Calculated properties

compound	space group	lab value	method	remark	result
SiH3F	P2_1/c	-	revPBE+D3	-	formation energy -0.70 eV/atom
Mo2TlF7	I4/mmm	-	HSE06	-	calculated least direct gap 3.44 eV
IrZrH6Te	C2/m	-	r2SCAN	-	net magnetic moment 0.00 μB/atom
As4O3S3	R-3	-	r2SCAN+D4	-	volume 22.3 Å³/atom
RuK2Cl6	I4/mmm	-	r2SCAN+rVV10	-	net magnetic moment 0.00 μB/atom
matlockite PbClF	-	band gap 5.2 eV (single crystal, reflection spectroscopy), optical gap 4.59 eV (single crystal, transmission edge), density 7.05 g/cm³ (tetragonal, 298 K)	PBE0	-	calculated least direct gap 5.28 eV; calculated band gap with spin-orbit coupling 4.89 eV; density 7.01 g/cm³; energy above competing phases -31 meV/atom
cubic Rb2GeF6	Fm-3m	-	r2SCAN+rVV10	-	formation energy -3.04 eV/atom
Hf3TiO8	Fmm2	-	r2SCANh	-	calculated band gap 4.82 eV
Pt6Fe6Sc	C2/m	-	r2SCAN	-	largest atomic moment 3.29 μB; magnetisation 1.28 T; size of the spin polarisation at Fermi level 25 %; lead of parallel spins over the best other order 49 meV per magnetic atom
Co3Fe5Sc4	P2	-	PBE	-	volume 14.1 Å³/atom
MnK2P2O7	Pmmn	-	r2SCAN+U	-	density 2.20 g/cm³; energy above competing phases 75 meV/atom
CuBaAs	P6_3/mmc	-	the RPA on formation and cohesion (on PBEsol's orbitals)	from grey As	formation energy by the RPA -0.90 eV per atom
RuIr2B2	R3m	-	PBE	-	formation energy -0.20 eV/atom
Cu2NaSb2	P4/nmm	-	r2SCAN+rVV10	-	bulk modulus 65 GPa
TiK2Br6	P2_1/c	-	r2SCAN+rVV10	-	calculated band gap 1.85 eV
W2LaNaO8	I4/m	-	r2SCAN	-	volume 13.8 Å³/atom
PdCs2	P6_3/mmc	-	HSE06	-	calculated least direct gap 1.52 eV
CH5PO	C2/m	-	r2SCAN+rVV10	-	density 1.36 g/cm³; energy above competing phases 261 meV/atom; cohesive energy 3.53 eV/atom
Li3InBr6	C2/c	-	r2SCAN+rVV10	-	net magnetic moment 0.00 μB/atom
FeCuCs2F6	I4/mmm	-	r2SCAN+U	-	formation energy -2.55 eV/atom
Be3Ni3Co2W4	Amm2	-	r2SCAN	-	formation energy -0.12 eV/atom
MnTbO3	Pnma	volume 11.43 Å³/atom (diffraction)	r2SCAN+U	-	volume 11.4 Å³/atom
B20 OsSi	-	density 13.71 g/cm³ (FeSi type)	r2SCAN	-	density 13.46 g/cm³; energy above competing phases -2 meV/atom; cohesive energy 6.77 eV/atom
Ca2Cl3	P6_3mc	-	r2SCAN	-	electronic permittivity by r2SCAN 4.41
CsAuO2	Pmma	-	r2SCANh	-	formation energy -0.78 eV/atom
ordered RbIn0.5Ga0.5H2	Pmma	-	r2SCAN	-	calculated band gap 0.68 eV
lepidocrocite-type VO2H	Cmc2_1	-	HSE06	-	calculated least direct gap 3.21 eV
Fe4Li2O7	P-1	-	r2SCAN+U	-	formation energy -1.80 eV/atom
Ga4ZnCuS8	P1	-	PBEsol	-	formation energy -0.62 eV/atom
BeCoSi	P4/nmm	-	r2SCAN	-	net magnetic moment 0.00 μB/atom
AgBaF6	P-1	-	r2SCAN+rVV10	-	density 5.33 g/cm³; energy above competing phases -57 meV/atom; cohesive energy 3.64 eV/atom
PtPdV	Cmcm	-	r2SCAN	-	formation energy -0.50 eV/atom